When Au (Fm-3m) is calculated with DFT-LDA, the volume is 16.8 Å³ per atom. In experiments on Au (Fm-3m), the volume is 16.88 Å³/atom (293 K, diffraction).